DFT results

| formula | symmetry | experiment | theory | result |
|---|---|---|---|---|
| Rb₂Ag(CN)₂ | P1̄, #2 | - | r2SCAN meta-GGA | theoretical band gap E_g 2.91 eV |
| NaBiF4 | Pmn21 | - | HSE06 hybrid DFT | theoretical E_g^dir 6.22 eV; calculated density 6.09 g cm⁻³; formation energy with respect to competing phases 24 meV/atom |
| LiFeF₄ | P4̄2₁m, #113 | - | a test of r2SCAN+U's magnetic order (no splitting calculated) | average altermagnetic splitting ⟨ΔE⟩ from HSE06 0.000 eV |
| ScMgSi | P-62m | - | r2SCAN meta-GGA | rigidity modulus 57 GPa; Young's modulus (Y) 138 GPa |
| CI₆Cl₃ | Cm, #8 | - | r2SCAN+D4 | ΔH_f -0.06 eV/atom |
| ZrRhPb | F4̄3m, #216 | - | r2SCAN meta-GGA | net spin moment 0.00 Bohr magnetons per atom |
| HfIr₃Si₂ | P3̄m1, #164 | - | r2SCAN meta-GGA | net spin moment 0.00 Bohr magnetons per atom |
| Ti₂ReB₂ | P4/mbm, #127 | volume = 11.09 Å³/atom (diffraction) | DFT (PBE) | atomic volume 11.2 Å3/atom |
| Co₂CrS₆ | Pnnm, #58 | - | DFT (PBE) | ΔH_f -0.44 eV/atom |
| La₂Al₃I₁₅ | R32, #155 | - | r2SCAN meta-GGA | net spin moment 0.00 Bohr magnetons per atom |
| LuScO3 | R-3 | - | r2SCAN meta-GGA | calculated density 7.06 g cm⁻³; formation energy with respect to competing phases 47 meV/atom; cohesion energy 7.19 eV/atom |
| FeGeF₈ | Pmn2₁, #31 | - | r2SCAN+U+rVV10 | site magnetic moment (max.) 3.19 μ_B; magnetic polarization J 0.00 T; energy by which FM order is favored over the best competing order -106 meV per magnetic atom |
| NiAs-type MnSe | - | MnSe (P63mc): volume = 24.70 Å³/atom (diffraction) | DFT (PBE) | atomic volume 19.1 Å3/atom |
| Mn₂O(AsO₄) | C2/c, #15 | - | r2SCAN+U | ΔH_f -1.81 eV/atom |
| RhAl₂ | Fm3̄m, #225 | - | r2SCAN meta-GGA | calculated density 5.26 g cm⁻³; cohesion energy 4.93 eV/atom; electronic density of states at the Fermi level N(E_F) 0.47 per eV per atom |
| TlVCl3 | P63/mmc | - | r2SCAN+rVV10 | calculated density 5.00 g cm⁻³; formation energy with respect to competing phases -27 meV/atom; cohesion energy 3.82 eV/atom |
| Li₂FeO₃ | C2/m, #12 | - | r2SCAN meta-GGA | calculated density 3.89 g cm⁻³; formation energy with respect to competing phases 12 meV/atom; cohesion energy 4.61 eV/atom |
| Li₃MgCuSn₂ | R3m, #160 | - | r2SCAN meta-GGA | net spin moment 0.00 Bohr magnetons per atom |
| CoO | P63/mmc | - | HSE06+D3 | net spin moment 0.00 Bohr magnetons per atom |
| LiAgTe₂F₁₀ | C2/c, #15 | - | r2SCAN+D4 | net spin moment 0.00 Bohr magnetons per atom |
| PdI₃Cl | Cc, #9 | - | r2SCAN+rVV10 | calculated density 5.34 g cm⁻³; formation energy with respect to competing phases 73 meV/atom; cohesion energy 2.25 eV/atom |
| HgIBr | P4₂mc, #105 | HgIBr (alloy, Cmc21): band gap = 2.7 eV (approximate absorption edge from UV-vis diffuse reflectance) | HSE06 hybrid DFT | theoretical E_g^dir 2.08 eV |
| Zn₂Al₂TaN₅ | P2₁, #4 | - | HSE06 hybrid DFT | theoretical E_g^dir 4.83 eV |
| hollandite KRu₄O₈ | - | - | PBEsol+DMFT at 600 K | relative DMFT spectral weight of the magnetic ions at the poorer gap edge (taken as 0 for no gap or a gap set by a wide band) 0.0 % |